Crystal	Space group	Functional	Cell volume per atom [Å^3/atom]	experimental value
Mo3Ba2O10	C2/m, no. 12	r2SCAN+U	13.6	-
MgTi2O2(PO4)2	P21/c	r2SCAN+U	11.6	-
AcAl3	P63/mmc	r2SCAN	24.4	-
InHf2N	P63/mmc, no. 194	r2SCAN	16.7	-
SnCrRbS4	Pm, no. 6	r2SCAN+rVV10	25.3	-
AuPt8Ac3	R3m, no. 160	r2SCAN	20.3	-
Ge2SeS	P21/m	r2SCAN	23.2	-
AlCu2BS4	I-4, no. 82	HSE06	16.4	-
Ti3GaC2	P63/mmc	r2SCAN	12.5	-
Cu2SiSeS2	Imm2	r2SCAN+rVV10	18.3	-
IrMnO4	I41md, no. 109	r2SCAN+rVV10	9.9	-
stillwellite-type lead borophosphate	-	r2SCAN	11.9	volume = 11.55 Å³/atom (diffraction)